First-principles data

Q: What does DFT-PBEsol give for the N$_\text{O}$ defect (next to 3 Mg and 2 Zn) in ordered Mg$_{0.5}$Zn$_{0.5}$O (P-6m2, hexagonal) (12.5% N) (remark: doubtful: the moment doesn't fit the electron count, so bands are partly filled on this k-mesh)?
A: The total spin moment m$_s$ of the cell is 0.614 μB and the largest local magnetic moment (spin contribution) is 0.210 μB.

Q: What does DFT-r2SCAN give for a sheet of Al2TeSe (remark: doubtful)?
A: The conduction band minimum below the vacuum level is 3.63 eV.

Task: estimate the RPBE result for a neutral Ge-on-Si antisite in Li2CdSiGe2 (R3m) (24-atom cell, from the pure elements) (remark: doubtful: it includes the strain energy of another functional's geometry).
Answer: defect formation energy -0.26 eV

Q: What does GFN1-xTB (tight binding) give for ordered W$_{0.5}$Mo$_{0.5}$SSe (P1, triclinic) (remark: doubtful: it relaxed to a cell whose proportions differ from the given one's by over 8%)?
A: The calculated width of the largest electronic gap close to E$_F$ is 1.255 eV and the calculated energy separation between the highest filled and lowest empty states is 1.255 eV.
When W0.5Mo0.5SSe (alloy, P63/mmc) is measured, the optical gap is 1.74 eV (nanostructure, UV-Vis absorbance).

Task: estimate the MACE-MPA-0 (machine-learned potential) result for the neutral v$_\text{Si}$ defect (site 1 of 2) in ordered Ge$_{0.25}$Si$_{0.75}$O$_2$ (C2/m, monoclinic) (36-atom cell, from the pure elements).
Answer: defect formation energy 13.35 eV

Task: estimate the TPSS result for Sb substituting for Ge in antifluorite Mg2Ge (Fm-3m) (1 in 8).
Answer: substitution energy E$_{sub}$ 0.08 eV

Task: estimate the SevenNet-0 (machine-learned potential) result for ordered Hf$_{0.25}$Zr$_{0.75}$N (Pm-3m, cubic).
Answer: speed of sound (shear waves, polycrystal) 3.408 km/s and Debye temperature from elastic constants 495.0 K

Task: estimate the DFT-PBEsol result for the (100) surface of NaCuSe (P4/nmm) (10.1 Å film).
Answer: conduction band minimum below the vacuum level 3.44 eV